Calculated properties

Al4ZrTi2O12 [R-3] (-3% uniaxial strain along [11-20]) was studied in DFT-PBEsol, where its mean atomic volume equals 10 Å³ per atom. trigonal Al₂TeO₆ [P3̄1m] ((112̄0) in-plane biaxial strain of +1.5%) was studied in DFT (LDA), where its me* equals 0.31 m_0. cubic WNi₇ [Fm3̄m] was studied in DFT (LDA) (remark: doubtful: it includes the strain energy of another functional's geometry), where its formation enthalpy equals 0.0 eV per atom. Within DFT-HSE06, trigonal Sr₆IrO [P3̄1m] is found to have a mean atomic volume of 40 Å³ per atom. Within PET-OMat-S (machine-learned potential), V3CrAl2C2 [P3m1] is found to have a mean atomic volume of 12 Å³ per atom. Within DFT-r2SCAN, PdAgCu3 [C2/c] is found to have a calculated density of 10.09 g/cm^3, an avg. NN distance rNN of 2.594 angstrom, an a of 4.458 angstrom, a b-axis length of 13.77 angstrom, a unit-cell parameter c of 4.461 angstrom and a β angle of the conventional unit cell of 103.2 °. rhombohedral KNbO₃ ((112̄0) in-plane biaxial strain of -1.5%) was studied in DFT-HSE06, where its calculated E_gap equals 3.6 eV. Th4N2Bi2SO [C222] (+1% biaxial strain in the (100) plane) was studied in DFT-HSE06, where its longest N bond length in the first coordination shell equals 2.471 angstrom and its perpendicular strain ε⊥ along the (100) normal equals -0.567 %. orthorhombic Pt₁₀CdIn [Cmmm] ((001) in-plane biaxial strain of +0.8%) was studied in DFT-PBEsol, where its average DOS within approximately ±0.4 eV of the Fermi level equals 0.859 states/eV per atom, its energy difference ΔE with respect to the unstrained lattice equals 1.209 meV/atom and its ⟨σ∥⟩ (tension positive) equals 1.596 GPa. Within PET-OMat-S (machine-learned potential), monoclinic Ru₃Ni₃Ge₂Si₂ [Cm] is found to have a mean atomic volume of 14 Å³ per atom. monoclinic SrAg₂Te₂ [C2/c] was studied in DFT-PBEsol, where its energy relative to the P3̄m1 phase equals 80.95 meV/atom. orthorhombic Zr₃Pt₄Ge₄ [Immm] was studied in DFT-r2SCAN, where its mean atomic volume equals 17 Å³ per atom. Within DFT-PBEsol, Ca2RuBiO6 [C2/m] is found to have a net magnetization of 0.3 Bohr magnetons per atom. tetragonal NaBeAs [P4/nmm] was studied in DFT-r2SCAN, where its mean atomic volume equals 17 Å³ per atom. In experiments on NaBeAs (P63/mmc), the volume is 18.85 Å³/atom (diffraction). Within DFT-r2SCAN, InGaPAs [Cm] (+1% uniaxial strain along [001]) is found to have an a of 13.58 angstrom, a b-axis length of 4.076 angstrom, a unit-cell parameter c of 7.150 angstrom, a calculated density of 4.949 g/cm^3, an avg. NN distance rNN of 2.448 angstrom and a shortest bond length from In to its first coordination sphere of 2.514 angstrom. Within DFT-r2SCAN, orthorhombic RuPdNi₂B₂ [Fmm2] is found to have a longest Pd bond length in the first coordination shell of 2.843 angstrom.